Within r²SCAN, In₂Se (indium(I) selenide) (C2/m, monoclinic) (-1.2% equibiaxial strain in (100)) is found to have a density of electronic states g(E) within roughly 0.2 eV on either side of the Fermi level of 0.170 states/eV per atom.
Measurements on Ni0.5Pt0.5 (alloy, Fm-3m) find an ordered moment of 0.28 μB (for Ni, magnetic diffuse neutron scattering). PtNi (R-3m) was studied in BEEF-vdW, where its density of electronic states g(E) within roughly 0.2 eV on either side of the Fermi level equals 1.425 states/eV per atom, its ⟨v_F⟩ equals 3.254 10⁵ m/s, its DOS spin polarization near E_F equals -68.68 % and its largest single-site spin moment (m_max) equals 0.789 μB.
Within GGA-PBEsol, TiV₂Fe (Immm, orthorhombic) is found to have a density of electronic states g(E) within roughly 0.2 eV on either side of the Fermi level of 0.615 states/eV per atom, a ⟨v_F⟩ of 4.253 10⁵ m/s, a Hill-averaged shear modulus G_H of 88.19 GPa, an E_VRH of 231.1 GPa, a polycrystalline Poisson's ratio ν (Hill average) of 0.310 and an isotropic aggregate V_P of 6.904 km/s.
Within HSE03, Co₂Ag₃Ni₃ (Amm2, orthorhombic) is found to have a density of electronic states g(E) within roughly 0.2 eV on either side of the Fermi level of 0.270 states/eV per atom, a DOS spin polarization near E_F of -19.89 % and a largest single-site spin moment (m_max) of 2.172 μB.
Ta₄Pt₅Pd (P4/mmm, tetragonal) was studied in PBEsol+SOC, where its density of electronic states g(E) within roughly 0.2 eV on either side of the Fermi level equals 0.640 states/eV per atom.
CaMoF₆ (Fm3̄m, cubic) was studied in GGA-PBEsol, where its density of electronic states g(E) within roughly 0.2 eV on either side of the Fermi level equals 0.918 states/eV per atom, its DOS spin polarization near E_F equals 100 % and its largest single-site spin moment (m_max) equals 1.679 μB.
HfNi₂Si₂ (I4/mmm, tetragonal) (+1% [110] uniaxial strain) was studied in sX-LDA, where its density of electronic states g(E) within roughly 0.2 eV on either side of the Fermi level equals 0.315 states/eV per atom.
Within vdW-DF3-opt1, Ir3Si2 (P-3m1) is found to have a density of electronic states g(E) within roughly 0.2 eV on either side of the Fermi level of 0.208 states/eV per atom.
La₂PdAs₂ (P6₃/mmc, hexagonal) (1 GPa) was studied in r²SCAN, where its density of electronic states g(E) within roughly 0.2 eV on either side of the Fermi level equals 0.178 states/eV per atom.
Within HSE, NiAuPd₃Ag (P6̄m2, hexagonal) is found to have a density of electronic states g(E) within roughly 0.2 eV on either side of the Fermi level of 0.262 states/eV per atom, a DOS spin polarization near E_F of -2.59 % and a largest single-site spin moment (m_max) of 0.995 μB.
Within OFR2, BaCoZnAl (R3m, rhombohedral) (+1.5% equibiaxial strain in (112̄0)) is found to have a density of electronic states g(E) within roughly 0.2 eV on either side of the Fermi level of 0.792 states/eV per atom and a ⟨v_F⟩ of 3.132 10⁵ m/s.
Pt₂MoS₆ (C2/m, monoclinic) was studied in LDA, where its density of electronic states g(E) within roughly 0.2 eV on either side of the Fermi level equals 0.526 states/eV per atom, its DOS spin polarization near E_F equals 35.26 % and its largest single-site spin moment (m_max) equals 0.947 μB.
TaZrInAl (P4mm, tetragonal) was studied in r²SCAN (remark: doubtful), where its density of electronic states g(E) within roughly 0.2 eV on either side of the Fermi level equals 0.491 states/eV per atom and its ⟨v_F⟩ equals 4.273 10⁵ m/s.
Within TASK, TiSnTaS₆ (R3, rhombohedral) (-0.8% equibiaxial strain in (0001)) is found to have a density of electronic states g(E) within roughly 0.2 eV on either side of the Fermi level of 0.192 states/eV per atom.
Lu₂ScO₂ (I4/mmm, tetragonal) was studied in SOGGA, where its density of electronic states g(E) within roughly 0.2 eV on either side of the Fermi level equals 0.909 states/eV per atom.
Within HSE, Nb₂PtLi₃ (Pmm2, orthorhombic) is found to have a density of electronic states g(E) within roughly 0.2 eV on either side of the Fermi level of 0.386 states/eV per atom.
Within GGA-PBEsol, ZnCuSn₂O₆ (R3, rhombohedral) is found to have a density of electronic states g(E) within roughly 0.2 eV on either side of the Fermi level of 0.405 states/eV per atom, a DOS spin polarization near E_F of -99.96 % and a largest single-site spin moment (m_max) of 0.624 μB.
Within r²SCAN, IrCo₅ (P6̄2m, hexagonal) (strained +1.2% in shear between [11̄00] and [0001]) is found to have a density of electronic states g(E) within roughly 0.2 eV on either side of the Fermi level of 0.752 states/eV per atom, a DOS spin polarization near E_F of -65.21 %, a largest single-site spin moment (m_max) of 1.930 μB, a strain energy per atom of 0.537 meV atom⁻¹ and a shear stress of 1.221 GPa.
Within r²SCAN, IrCo₃Ni₂ (Amm2, orthorhombic) is found to have a density of electronic states g(E) within roughly 0.2 eV on either side of the Fermi level of 0.843 states/eV per atom, a DOS spin polarization near E_F of -51.26 %, a Hill-averaged shear modulus G_H of 103.3 GPa, an E_VRH of 270.8 GPa, a largest single-site spin moment (m_max) of 2.042 μB and a polycrystalline Poisson's ratio ν (Hill average) of 0.311.
A15 V₃Ge (Pm3̄n, cubic) (strained +1.12% in shear between [001] and [110]) was studied in HSE12, where its density of electronic states g(E) within roughly 0.2 eV on either side of the Fermi level equals 0.685 states/eV per atom, its strain energy per atom equals -0.043 meV atom⁻¹ and its shear stress equals 0.207 GPa.
Within LDA, Ge3Si3C4 (Imm2) (+2.25% shear strain between [010] and [100]) is found to have a density of electronic states g(E) within roughly 0.2 eV on either side of the Fermi level of 0.130 states/eV per atom.
NiAl₂S₄ (C2/m, monoclinic) (fixed NiCr₂S₄ cell) was studied in LDA, where its density of electronic states g(E) within roughly 0.2 eV on either side of the Fermi level equals 0.418 states/eV per atom.
AlHfTi₂N₄ (P2/m, monoclinic) (fixed ScHfTi₂N₄ cell) was studied in optPBE-vdW, where its density of electronic states g(E) within roughly 0.2 eV on either side of the Fermi level equals 0.440 states/eV per atom.
AlB2-type niobium diboride (P6/mmm, hexagonal) (strained +4.5% in shear between [112̄0] and [0001]) was studied in r²SCAN, where its density of electronic states g(E) within roughly 0.2 eV on either side of the Fermi level equals 0.333 states/eV per atom, its ⟨v_F⟩ equals 8.358 10⁵ m/s, its strain energy per atom equals 13.40 meV atom⁻¹ and its shear stress equals 10.26 GPa.
UCo₂Ge₂ (I4/mmm, tetragonal) (+1.6% equibiaxial strain in (001)) was studied in r²SCAN, where its density of electronic states g(E) within roughly 0.2 eV on either side of the Fermi level equals 1.136 states/eV per atom, its DOS spin polarization near E_F equals 46.43 % and its largest single-site spin moment (m_max) equals 2.248 μB.
Within LAK, Nb3CoNi2Si3 (P3m1) (-1% biaxial strain in the (0001) plane) (remark: doubtful: the average over energy may be far from the value at the Fermi level itself, and can even change the other way) is found to have a density of electronic states g(E) within roughly 0.2 eV on either side of the Fermi level of 0.478 states/eV per atom.
Within rVV10+U+SOC, L12 HfPt₃ (Pm3̄m, cubic) is found to have a density of electronic states g(E) within roughly 0.2 eV on either side of the Fermi level of 0.068 states/eV per atom.
Within mBEEF, ZrTaNi₂Ge₄ (P4mm, tetragonal) is found to have a density of electronic states g(E) within roughly 0.2 eV on either side of the Fermi level of 0.746 states/eV per atom.
Within r²SCAN, Hf₃Nb₂Pt (Cmmm, orthorhombic) is found to have a density of electronic states g(E) within roughly 0.2 eV on either side of the Fermi level of 1.045 states/eV per atom.
Within HSE, Mg₃La₄Ge (P4/mmm, tetragonal) is found to have a density of electronic states g(E) within roughly 0.2 eV on either side of the Fermi level of 0.650 states/eV per atom.
Sc₃CuO (Cmcm, orthorhombic) was studied in GGA-PBEsol, where its density of electronic states g(E) within roughly 0.2 eV on either side of the Fermi level equals 0.864 states/eV per atom.
A15 vanadium-gallium (nonmagnetic calculation) was studied in LDA, where its density of electronic states g(E) within roughly 0.2 eV on either side of the Fermi level equals 1.850 states/eV per atom and its energy relative to the ferromagnetically initialized configuration equals 0.00 meV per V atom.